FeCo$_{2}$ (C2/m, monoclinic) was studied in GGA-PBEsol, where its shortest distance from Fe to its first shell of neighbours equals 2.429 Å and its longest distance from Fe to its first shell of neighbours equals 2.549 Å.
Within MACE-MPA-0 (machine-learned potential), TaSi$_{2}$C$_{3}$ (P3m1, trigonal) is found to have a lowest optical phonon at the zone centre (negative if imaginary) of 51.60 cm⁻¹.
cubic SrSnO$_{3}$ was studied in GGA-PBEsol, where its formation energy equals -2.29 eV per atom.
LaBiIn$_{2}$O$_{6}$ (P$\bar{3}$m1, trigonal) was studied in PBE+D3, where its hole mass (harmonic mean over directions) equals 2.012 m_e.
Within PBE+U, EuPtGa (Pnma, orthorhombic) is found to have a volume of 21.8 Å³ per atom.
Within PBE+D3(BJ), WMoS4 (P-6m2) (+1.5% biaxial strain in the (0001) plane) is found to have a volume of 17.8 Å³ per atom.
Within GW (G0W0@PBE), 2H-SnS2 (P-3m1) (at 3 GPa) is found to have a calculated smallest direct gap of 2.377 eV. In experiments on SnS2 (P-3m1) at ambient pressure, the smallest direct gap is 2.88 eV (optical measurement).
PdCo3 (P-6m2) was studied in GGA-PBE, where its net magnetic moment equals 1.38 μB per atom.
rutile TiO2 (P42/mnm) (-1.5% biaxial strain in the (001) plane) was studied in r²SCAN, where its lowest optical phonon at the zone centre (negative if imaginary) equals 85.95 cm⁻¹.
Within HSE06@PBE, SnSi$_{4}$ (Cm, monoclinic) (-1% isotropic strain within the (010) plane) is found to have a calculated smallest direct gap of 1.067 eV.
ZnBi$_{2}$SnO$_{6}$ (Cm, monoclinic) was studied in GGA-PBE, where its formation energy equals -1.28 eV per atom.
NaBiO$_{3}$ (R3c, rhombohedral) (initial space group Cc) was studied in r²SCAN, where its volume equals 13.2 Å³ per atom. As measured, NaBiO3 (R-3) has a volume of 14.31 Å³/atom (diffraction).